Calculated properties

r2SCAN meta-GGA gives a neutral Si-on-Zr antisite in ZrSiC<sub>2</sub> (R3m) (calculated in a cell of 28 atoms) a calculated widest gap in the density of states around E<sub>F</sub> of 1.552 eV and a calculated electronic gap between occupied and empty levels of 1.552 eV.
DFT (PBEsol) gives a neutral H interstitial defect in TiSi<sub>5</sub>C<sub>6</sub> (P3m1) (calculated in a cell of 48 atoms) a calculated widest gap in the density of states around E<sub>F</sub> of 0.879 eV and a calculated electronic gap between occupied and empty levels of 0.000 eV.
DFT (PBE) predicts that a neutral vanadium vacancy defect in VBiMg<sub>2</sub>O<sub>6</sub> (Pnma) (calculated in a cell of 40 atoms) has a calculated widest gap in the density of states around E<sub>F</sub> of 0.645 eV and a calculated electronic gap between occupied and empty levels of 0.528 eV.
HSE06@PBE predicts that a neutral O interstitial in Sn3SiO8 (Cmmm) (24-atom cell) has a calculated widest gap in the density of states around E<sub>F</sub> of 3.307 eV and a calculated electronic gap between occupied and empty levels of 3.307 eV.
MS2 predicts that BaTe<sub>2</sub>O<sub>6</sub> (P2<sub>1</sub>/m) has a calculated widest gap in the density of states around E<sub>F</sub> of 2.329 eV and a calculated electronic gap between occupied and empty levels of 2.329 eV.
PW91 gives a neutral S vacancy defect in a sheet of Ga<sub>6</sub>Te<sub>3</sub>SeS<sub>2</sub> (calculated in a cell of 36 atoms) a calculated widest gap in the density of states around E<sub>F</sub> of 0.588 eV and a calculated electronic gap between occupied and empty levels of 0.588 eV.
HSE06@PBE gives a neutral Al-on-Ga antisite in AlGaNa<sub>2</sub>O<sub>4</sub> (Pc) (calculated in a cell of 32 atoms) a calculated widest gap in the density of states around E<sub>F</sub> of 5.138 eV and a calculated electronic gap between occupied and empty levels of 5.138 eV.
HSE06@PBE gives In2AlN3 (P3m1) a calculated widest gap in the density of states around E<sub>F</sub> of 1.318 eV and a calculated electronic gap between occupied and empty levels of 1.318 eV.
HSEsol gives GaAlN2 (P3m1) (under +1.6% of biaxial strain in the (0001) plane) a calculated widest gap in the density of states around E<sub>F</sub> of 3.978 eV and a calculated electronic gap between occupied and empty levels of 3.978 eV.
DFT (PBEsol) predicts that a sheet of W2Mo2S5Se3 has a calculated widest gap in the density of states around E<sub>F</sub> of 1.732 eV and a calculated electronic gap between occupied and empty levels of 1.732 eV.
PBEsol+U predicts that tetragonal TiSrO<sub>3</sub> (I4/mcm) has a calculated widest gap in the density of states around E<sub>F</sub> of 2.316 eV and a calculated electronic gap between occupied and empty levels of 2.316 eV. As measured, TiSrO3 (I4/mcm) has a band gap of 3.26 eV (perovskite, single crystal, 3 K, optical absorption).
HSE03 gives an I atom occupying a S lattice site in a sheet of MoS<sub>2</sub> (doped with 7.14% iodine) a calculated widest gap in the density of states around E<sub>F</sub> of 1.373 eV, a calculated electronic gap between occupied and empty levels of 0.000 eV, a M<sub>tot</sub> per cell of 1 μ_B and a largest atomic spin magnetic moment of 0.353 μ_B.